First-principles data

With vdW-DF-cx, we obtain for a two-dimensional structure of orthorhombic GeC [Imm2, orthorhombic] (1L) (remark: doubtful) a work function of 5.04 eV. With revPBE, we obtain for a (1 0 0)-oriented surface of orthorhombic PdNiSi₂ [Pmn2₁, orthorhombic] (8.5 Å thick film) a work function of 4.49 eV. Calculations on a (1 0 0)-oriented surface of tetragonal TiAg [P4/nmm, tetragonal] (8.5 Å thick film) with LDA yield a work function of 3.99 eV. Calculations on a (1 0 0)-oriented surface of tetragonal SrSnP [P4/nmm, tetragonal] (6.5 Å thick film) with r²SCAN yield a work function of 3.32 eV. Calculations on a (10-10) film of PdTe2 (about 10 Å thick) with GGA-PBE yield a work function of 4.70 eV. With GGA-PBE, we obtain for a (0 1 0)-oriented surface of orthorhombic HfZr₂CN₂ [Imm2, orthorhombic] (9.2 Å thick film) a work function of 2.49 eV. Calculations on the (100) surface of NbMo [Cmmm] (6.5 Å film) with GGA-PBE yield a work function of 3.77 eV. With LDA, we obtain for the (10-11) surface of hcp Cd [P63/mmc] (7.1 Å film) (remark: doubtful: the cells may differ in a second way, such as a distortion that only some of them made, so their differences needn't come from the stated change) a work function of 4.16 eV. In the lab, Cd (P63/mmc) shows a work function of 4.22 eV (relatively uncertain, contact potential difference). Calculations on a two-dimensional structure of SnGe₂Bi₃Sb₃Se₁₂ with GGA-PBE yield a work function of 5.52 eV. Calculations on a thin (100)-oriented layer of NaZnSb (approximately 11 Å thick, with In on the outermost Na sites) with GGA-PBEsol yield a work function of 4.35 eV. With PBE+D3(BJ), we obtain for a (0 1 0)-oriented surface of orthorhombic MgZn₃O₄ [Amm2, orthorhombic] (4.0 Å thick film) a work function of 5.58 eV. Calculations on the (001) surface of TiCoSi [Pnma] (13.8 Å film) with GGA-PBEsol yield a work function of 3.81 eV. With LAK, we obtain for a (0 0 1)-oriented surface of B20 RuGe (9.7 Å thick film) a work function of 4.47 eV. With PBE+D4, we obtain for a (10-11)-oriented surface of rhombohedral Au₄Ag [R-3m, rhombohedral] (10.1 Å thick film) a work function of 5.05 eV. Calculations on the neutral Zn vacancy in a sheet of ZnIn₂S₄ (28-atom supercell) with PW91 (remark: doubtful) yield a work function of 6.86 eV. Calculations on a sheet of GeBiSbSe4 [R3m] (2 layers) with r2SCAN+rVV10 (remark: doubtful) yield a work function of 5.89 eV. Calculations on a two-dimensional structure of monoclinic HfSnSe₄ [P2/m, monoclinic] (2-layer-thick film) with LDA yield a work function of 6.02 eV. With GGA-PBE, we obtain for a (0 1 0)-oriented surface of monoclinic Cd₃ZnO₄ [C2/m, monoclinic] (8.2 Å thick film) a work function of 4.88 eV. With r²SCAN, we obtain for a (11-20)-oriented surface of α-NiS (3.4 Å thick film) a work function of 5.08 eV. Calculations on a thin (100)-oriented layer of CoFe (approximately 8 Å thick, with Pt on the outermost Fe sites) with r²SCAN yield a work function of 4.81 eV. Calculations on a (1 1 1)-oriented surface of cubic Fe [Fm-3m, cubic] (17.7 Å thick film) with GGA-PBEsol (remark: doubtful) yield a work function of 5.27 eV. In experiments on Fe (Im-3m), the work function is 4.81 eV ((111) face). Calculations on a (11-20)-oriented surface of hexagonal MnCo [P-6m2, hexagonal] (7.3 Å thick film) with GGA-PBE (remark: doubtful) yield a work function of 4.02 eV. With HSEsol, we obtain for a two-dimensional structure of TiW₂Se₃Te₃ (remark: doubtful: this k-mesh is coarse for a metal) a work function of 5.07 eV. With WC, we obtain for the (110) surface of Ru2GaAl [P4/mmm] (4.2 Å film) a work function of 4.72 eV.